Crystal	Symmetry	Case	Theory	Result	lab value
ordered In₀.₅Ga₀.₅Sb	P3m1, No. 156	-	DFT-PBEsol	lowest optical phonon at the zone centre (negative if imaginary) 30.67 cm⁻¹	-
ZnCa₂O₂Cl₂	I4/mmm, No. 139	-	DFT-PBEsol	volume 16.1 Å³ per atom	-
Ti₅CN₄	I4/m, No. 87	+1.6% biaxial strain in the (001) plane	GFN1-xTB (tight binding)	volume 9.5 Å³ per atom	-
BiO₂	P4₂/mnm, No. 136	at 4 GPa	DFT-r2SCAN	lattice constant a 5.052 Å; lattice constant c 3.524 Å; density 8.899 g/cm³; mean distance to the nearest neighbour 2.197 Å; shortest distance from Bi to its first shell of neighbours 2.197 Å; longest distance from Bi to its first shell of neighbours 2.235 Å	-
PtTaSe₄	P2/m, No. 10	on the lattice of TaPtS4	optB88-vdW	density of states within about 0.2 eV of the Fermi level 0.592 states/eV per atom	-
ilmenite-type ZnSnO3	R-3	-	DFT-PBEsol	density 6.745 g/cm³; mean distance to the nearest neighbour 2.030 Å; lattice constant a 5.311 Å; lattice constant c 14.03 Å; shortest distance from Sn to another atom 2.047 Å	a = 5.284, c = 14.091 Å (powder, X-ray diffraction)
ordered Sn₀.₅Ge₀.₅Bi₂Se₄	-	2D form, +2.4% biaxial strain in its plane	DFT-r2SCAN	mean distance to the nearest neighbour 2.842 Å; height between the outermost atoms 10.60 Å; shortest distance from Bi to its first shell of neighbours 2.858 Å; longest distance from Bi to its first shell of neighbours 3.112 Å	-
Pd₂ZrSrAs₂	R3m, No. 160	-	PET-OMat-S (machine-learned potential)	bulk modulus 72 GPa	-
bixbyite In₂O₃	-	-	DFT-PBEsol	volume 13.1 Å³ per atom	volume = 12.94 Å³/atom (diffraction)
VFeBa₂O₆	Pmm2, No. 25	-2.4% uniaxial strain along [100], other dimensions held	DFT-PBEsol	magnetic moment 0.37 μB per atom	-
wurtzite BP	P6₃mc, No. 186	at 5 GPa	DFT-r2SCAN	lowest optical phonon at the zone centre (negative if imaginary) 222.8 cm⁻¹; mean electronic relative permittivity 8.672	BP (F-43m) at ambient pressure: electronic permittivity = 7.8 (300 K)
rock salt HfN	-	-	DFT-PBE	bulk modulus 273 GPa	bulk modulus = 306 GPa (rock salt)
AgKCl₂	P3̄m1, No. 164	-	DFT-PBEsol	formation energy -1.16 eV per atom	-
GaTi₃	I4/mmm, No. 139	-	PET-OMat-S (machine-learned potential)	volume 16.4 Å³ per atom	GaTi3 (P63/mmc): volume = 16.54 Å³/atom (diffraction)
ordered Ga₀.₅Al₀.₅Sb₀.₇₅As₀.₂₅	Cm, No. 8	-	HSE06@PBE	calculated band gap 0.79 eV	-
Nb₃HfSe₈	Cmmm, No. 65	-	DFT-PBEsol	density 6.444 g/cm³; mean distance to the nearest neighbour 2.532 Å; lattice constant a 8.957 Å; lattice constant b 8.971 Å; lattice constant c 6.984 Å; mean distance from the Se site to its 3 nearest neighbours 2.574 Å	-
ordered In₀.₅Al₀.₅Bi	R3̄m, No. 166	-1.5% uniaxial strain along [0001]	DFT-PBE	calculated band gap 0.00 eV	-
ordered Si₀.₅Ge₀.₅	Pmm2, No. 25	-	GW (G0W0 from PBE)	calculated smallest direct gap 1.101 eV	-
ordered Na₀.₅Li₀.₅Cl₀.₅Br₀.₅	R3m, No. 160	-	PET-MAD-S 1.6 (machine-learned potential)	shear modulus (Hill average) 15.40 GPa; Young's modulus (Hill average) 38.95 GPa; elastic constant C11 45.08 GPa; elastic constant C12 18.88 GPa; elastic constant C13 17.19 GPa; elastic constant C33 51.91 GPa	-
fluorite-type MgF₂	-	-	HSE06@PBE	calculated smallest direct gap 8.977 eV	MgF2 (P42/mnm): optical gap = 11.8 eV (single crystal)
trigonal Cs₃Sb₂Cl₉	P321, No. 150	-	GLLB-SC	hole mass (harmonic mean over directions) 1.003 m_e	-
Pb2FeNbO6	P4/mmm	+0.8% biaxial strain in the (001) plane	MACE-MPA-0 (machine-learned potential)	volume 13.5 Å³ per atom	-
LaSm	R3̄m, No. 166	-	DFT-PBE	magnetic moment 3.21 μB per atom	-
NiPtCoFe₃	P4mm, No. 99	-	DFT-PBEsol	density of states within about 0.2 eV of the Fermi level 1.031 states/eV per atom; spin polarisation near the Fermi level -71.77 %; largest spin moment on one atom 2.826 μB	-